Relaxed structures from a DFT study of 2H-MoTe2 (P63/mmc) with Ta on 2% of the Mo sites (2.6×10²⁰ cm⁻³); bulk layered crystal, periodic array of neutral dopants, at the undoped r2SCAN+rVV10 lattice

They can include metastable forms, forms that only their symmetry keeps from distorting, and reference structures, such as a clean host or a free molecule. Many lattices were held, and may come from another functional.

A doped cell (49 Mo, 1 Ta and 100 Te atoms), relaxed in r2SCAN+rVV10 on the undoped crystal's lattice:
150
Lattice="0 0 -14.1809 8.8555 -15.3382 0 -8.8555 -15.3382 0" pbc="T T T"
Te 0 -26.545 -12.448
Te -1.775 -23.504 -12.435
Te 1.775 -23.504 -12.435
Te -3.538 -20.448 -12.436
Te 0 -20.447 -12.434
Te 3.538 -20.448 -12.436
Te -5.302 -17.394 -12.435
Te -1.768 -17.385 -12.434
Te 1.768 -17.385 -12.434
Te 5.302 -17.394 -12.435
Te -7.049 -14.336 -12.448
Te -3.528 -14.32 -12.435
Te 0 -14.321 -12.436
Te 3.528 -14.32 -12.435
Te 7.049 -14.336 -12.448
Te -1.771 -11.25 -12.431
Te 1.771 -11.25 -12.431
Te -5.316 -11.25 -12.424
Te 5.316 -11.25 -12.424
Te -3.544 -8.18 -12.431
Te 0 -8.18 -12.429
Te 3.544 -8.18 -12.431
Te -1.773 -5.111 -12.431
Te 1.773 -5.111 -12.431
Te 0 -2.041 -12.424
Ta 0 -28.631 -10.636
Mo -1.779 -25.533 -10.636
Mo 1.779 -25.533 -10.636
Mo -3.542 -22.485 -10.636
Mo 0 -22.488 -10.636
Mo 3.542 -22.485 -10.636
Mo -5.304 -19.434 -10.636
Mo -1.768 -19.427 -10.636
Mo 1.768 -19.427 -10.636
Mo 5.304 -19.434 -10.636
Mo -7.062 -16.383 -10.636
Mo -3.535 -16.365 -10.636
Mo 0 -16.364 -10.636
Mo 3.535 -16.365 -10.636
Mo 7.062 -16.383 -10.636
Mo -5.283 -13.302 -10.636
Mo -1.762 -13.299 -10.636
Mo 1.762 -13.299 -10.636
Mo 5.283 -13.302 -10.636
Mo -3.542 -10.225 -10.636
Mo 0 -10.229 -10.636
Mo 3.542 -10.225 -10.636
Mo -1.774 -7.156 -10.636
Mo 1.774 -7.156 -10.636
Mo 0 -4.091 -10.636
Te 0 -26.545 -8.823
Te -1.775 -23.504 -8.836
Te 1.775 -23.504 -8.836
Te -3.538 -20.448 -8.836
Te 0 -20.447 -8.838
Te 3.538 -20.448 -8.836
Te -5.302 -17.394 -8.836
Te -1.768 -17.385 -8.838
Te 1.768 -17.385 -8.838
Te 5.302 -17.394 -8.836
Te -7.049 -14.336 -8.823
Te -3.528 -14.32 -8.836
Te 0 -14.321 -8.836
Te 3.528 -14.32 -8.836
Te 7.049 -14.336 -8.823
Te -1.771 -11.25 -8.841
Te 1.771 -11.25 -8.841
Te -5.316 -11.25 -8.847
Te 5.316 -11.25 -8.847
Te -3.544 -8.18 -8.841
Te 0 -8.18 -8.843
Te 3.544 -8.18 -8.841
Te -1.773 -5.111 -8.841
Te 1.773 -5.111 -8.841
Te 0 -2.041 -8.847
Te 0 -28.631 -5.343
Te -1.772 -25.563 -5.342
Te 1.772 -25.563 -5.342
Te -3.543 -22.496 -5.342
Te 0 -22.496 -5.342
Te 3.543 -22.496 -5.342
Te -5.314 -19.429 -5.342
Te -1.771 -19.429 -5.342
Te 1.771 -19.429 -5.342
Te 5.314 -19.429 -5.342
Te -7.085 -16.362 -5.342
Te -3.542 -16.361 -5.342
Te 0 -16.361 -5.342
Te 3.542 -16.361 -5.342
Te 7.085 -16.362 -5.342
Te -5.313 -13.293 -5.342
Te -1.771 -13.292 -5.342
Te 1.771 -13.292 -5.342
Te 5.313 -13.293 -5.342
Te -3.542 -10.225 -5.343
Te 0 -10.225 -5.342
Te 3.542 -10.225 -5.343
Te -1.771 -7.158 -5.342
Te 1.771 -7.158 -5.342
Te 0 -4.091 -5.343
Mo 0 -26.586 -3.545
Mo -1.771 -23.518 -3.545
Mo 1.771 -23.518 -3.545
Mo -3.543 -20.451 -3.545
Mo 0 -20.451 -3.545
Mo 3.543 -20.451 -3.545
Mo -5.313 -17.384 -3.545
Mo -1.771 -17.383 -3.545
Mo 1.771 -17.383 -3.545
Mo 5.313 -17.384 -3.545
Mo -7.084 -14.316 -3.545
Mo -3.542 -14.315 -3.545
Mo 0 -14.315 -3.545
Mo 3.542 -14.315 -3.545
Mo 7.084 -14.316 -3.545
Mo -5.312 -11.247 -3.545
Mo -1.771 -11.247 -3.545
Mo 1.771 -11.247 -3.545
Mo 5.312 -11.247 -3.545
Mo -3.541 -8.181 -3.545
Mo 0 -8.18 -3.545
Mo 3.541 -8.181 -3.545
Mo -1.77 -5.113 -3.545
Mo 1.77 -5.113 -3.545
Mo 0 -2.047 -3.545
Te 0 -28.631 -1.747
Te -1.772 -25.563 -1.749
Te 1.772 -25.563 -1.749
Te -3.543 -22.496 -1.749
Te 0 -22.496 -1.749
Te 3.543 -22.496 -1.749
Te -5.314 -19.429 -1.749
Te -1.771 -19.429 -1.749
Te 1.771 -19.429 -1.749
Te 5.314 -19.429 -1.749
Te -7.085 -16.362 -1.749
Te -3.542 -16.361 -1.749
Te 0 -16.361 -1.749
Te 3.542 -16.361 -1.749
Te 7.085 -16.362 -1.749
Te -5.313 -13.293 -1.749
Te -1.771 -13.292 -1.749
Te 1.771 -13.292 -1.749
Te 5.313 -13.293 -1.749
Te -3.542 -10.225 -1.747
Te 0 -10.225 -1.748
Te 3.542 -10.225 -1.747
Te -1.771 -7.158 -1.748
Te 1.771 -7.158 -1.748
Te 0 -4.091 -1.747
